Computed values

r²SCAN run on O8Pd6Th (#225), (111) face (remark: may be polar) finished: surface energy γ = 1.12 J m-2
r²SCAN run on RbMoSbO6 (P41) finished: elastic shear modulus = 68 GPa, elastic modulus (E) = 166 GPa
r²SCAN run on B6Re2Ru (#63), (310) face finished: surface energy γ = 3.14 J m-2
r²SCAN+rVV10 run on Cu2Ga2Te3Se (C2) finished: compression modulus = 61 GPa
HSE06 run on CHB (#129) finished: calculated minimum direct energy gap = 2.31 eV
r²SCAN+rVV10 run on PdPt2Te3 (P63/mmc), (10-10) surface finished: E_vac − E_F = 4.85 eV
r²SCAN+rVV10 run on As2K2Na2Zn (#166) finished: magnetization M = 0.00 μB per atom
r²SCAN run on layered alpha-AlLiO2, temperature: 300 finished: lattice thermal conductivity along the c axis at room temperature (BTE, r2SCAN) = 10.85 W/(m K) [expt.: AlLiO2 (P41212): thermal conductivity 13.5 W/(m K) (300 K, experimental value quoted from Ortiz et al.)]
r²SCAN run on AlBO3 (C2/c) finished: formation enthalpy = -2.91 eV per atom
AMSET without the carriers' screening of phonons (r²SCAN's bands fitted to HSE06's, with spin-orbit coupling) run on MoO12Sc6 (#148) finished: μ_e (AMSET, 900 K) = 0.0 cm²/Vs, maximum n-type power factor at 900 K (AMSET) = 1.2 μW/(cm K²), Seebeck coefficient calculated with AMSET at 900 K and an electron concentration of 10¹⁹ cm⁻³ = -595 μV/K, peak n-type ZT at 900 K with an assumed lattice thermal conductivity = 0.11, electron mobility μ_e at 900 K along the second-highest-mobility axis (AMSET) = 0.0 cm²/Vs, 1/τ_POP (electrons, pure crystal, 900 K) = 17.6 per ps
Meep, on r²SCAN with the gap of HSE06 run on FMoO5V (#7), gap: HSE06, wavelength: 248, period: 100, width: 30, height: 150 finished: wire-grid polarizer extinction ratio at 248 nm = 37.1 dB, wire grid polarizer transmission (248 nm) = 39 %
r²SCAN run on O13Pb4Sn2Ta2 (#20) finished: elastic shear modulus = 75 GPa, elastic modulus (E) = 187 GPa
PBEsol run on NSc3Zn (#221) finished: elastic shear modulus = 86 GPa, elastic modulus (E) = 205 GPa
r²SCAN+rVV10 run on S2Te7 (#5) finished: calculated electronic band gap = 0.71 eV
a thermal average over PBEsol's bands (fitted to HSE06's) run on bct-BN, carriers: holes finished: hole transport effective mass m*_σ from HSE06 bands = 0.846 m0
r²SCAN run on double perovskite AlO6Sr2Ta (#225), (100) face finished: surface energy γ = 1.43 J m-2